Ge3Ni2Pt2Si (Pm, #6), biaxial ε∥ = +3%, (010) plane by SevenNet-0 (machine-learned potential) → volume 15.0 Å³/atom
CuZnSe2 (R3m), -2% biaxial strain in the (0001) plane by r2SCAN → volume 20.9 Å³/atom
PbSnTe2 (Pmm2) by PBE → volume 34.5 Å³/atom
LiGe3O4 (Cmmm), at 20 GPa by PET-OMat-S (machine-learned potential) → volume 10.3 Å³/atom
Rb2Cr4O7 (Cm) by PBE+U → volume 13.3 Å³/atom
Na2O3Si (Cmc21, #36), biaxial ε∥ = -1.2%, (010) plane by PET-MAD-S 1.6 (machine-learned potential) → volume 12.5 Å³/atom; vs measured: unstrained Na2O3Si (Cmc21): volume = 12.58 Å³/atom (diffraction)
As2BiCu3P (P-6m2, #187) by PET-MAD-S 1.6 (machine-learned potential) → volume 24.4 Å³/atom
nevskite (BiSe) (P-3m1, #164), biaxial ε∥ = -0.8%, (0001) plane by GFN1-xTB (tight binding) → volume 26.6 Å³/atom; vs measured: unstrained BiSe (Fm-3m): volume = 26.87 Å³/atom (diffraction)
AlBe (P-6m2, #187), at 4 GPa by r2SCAN → volume 12.2 Å³/atom
NbS4Se4TaW2 (P-6m2, #187) by GFN1-xTB (tight binding) → volume 17.4 Å³/atom
HgMgO8W2 (P2, #3) by r2SCAN+rVV10 → volume 12.0 Å³/atom
tetragonal Ba2CuO6Tl2, biaxial ε∥ = +3%, (100) plane by PBE → volume 17.1 Å³/atom; vs measured: unstrained Ba2CuO6Tl2 (Cmce): volume = 15.87 Å³/atom (diffraction)
Ni2P2Y (I4/mmm, #139) by PET-OMat-S (machine-learned potential) → volume 14.1 Å³/atom
AgPtRu2 (P3m1, #156), biaxial ε∥ = -3%, (0001) plane by PBEsol → volume 14.0 Å³/atom
AlIn (R-3m, #166) by PBEsol → volume 21.2 Å³/atom
S3SeW2 (P3m1, #156) by r2SCAN+D3(BJ) → volume 18.6 Å³/atom
Ca2CrNbO6 (P21/m, #11) by PBE+U → volume 12.0 Å³/atom
Ir3Ni2RuSi3 (P3m1, #156) by PET-OMAD-S (machine-learned potential) → volume 14.0 Å³/atom
HfN5NbTi2Zr (Imm2, #44) by PET-OMAD-S (machine-learned potential) → volume 10.5 Å³/atom
Cu2Sb (P4/nmm, #129), under uniaxial strain of -1.5% in the [110] direction by r2SCAN+SOC → volume 16.1 Å³/atom; vs measured: unstrained Cu2Sb (P4/nmm): volume = 16.28 Å³/atom (diffraction)
Cs2S3 (Cmc21, #36) by PW91 → volume 35.9 Å³/atom; vs measured: volume = 34.21 Å³/atom (diffraction)
AsMgNa (P4/nmm, #129) by PBEsol+D3(BJ)-ATM → volume 21.6 Å³/atom; vs measured: volume = 23.18 Å³/atom (diffraction)
CoAs (Pnma), -1.5% biaxial strain in the (001) plane by PBE → volume 13.3 Å³/atom; vs measured: unstrained CoAs (Pnma): volume = 13.52 Å³/atom (diffraction)
InN6Sc5 (Cmmm, #65), biaxial ε∥ = +2%, (100) plane by SevenNet-l3i5 (machine-learned potential) → volume 12.1 Å³/atom
zinc-blende GeSn by PBEsol → volume 28.5 Å³/atom
Ag3Sn (P-6m2, #187) by LDA → volume 18.1 Å³/atom; vs measured: Ag3Sn (Pmmn): volume = 18.49 Å³/atom (diffraction)
AsIn2P (P3m1, #156), biaxial ε∥ = +2%, (0001) plane by PBEsol → volume 27.6 Å³/atom
TaNb3N4 (P-6m2), -1.5% uniaxial strain along [0001] by PBEsol → volume 10.5 Å³/atom
Sn3Ge4Si3 (Cm), +1% biaxial strain in the (11-20) plane by revTPSS → volume 25.9 Å³/atom
AlGa2N4Sc (P3m1, #156), at 4 GPa by PET-OMAD-S (machine-learned potential) → volume 11.6 Å³/atom
η2-AlCu, biaxial ε∥ = +3%, (001) plane by r2SCAN → volume 14.3 Å³/atom; vs measured: unstrained AlCu (C2/m): volume = 14.03 Å³/atom (diffraction)
Br2I2MgPb (Pmm2, #25) by MACE-MPA-0+D3(BJ) (machine-learned potential) (remark: doubtful: it relaxed to a cell whose proportions differ from the given one's by over 8%) → volume 38.9 Å³/atom